DFT results

compound  symmetry  method  atomic volume [Å^3/atom]  measured
rock-salt AgCl  Fm3̄m  PBEsol  20.2  volume 21.33 Å³/atom (diffraction)
stannite-type Cu₂ZnGeTe₄  -  optB88-vdW  28.9  -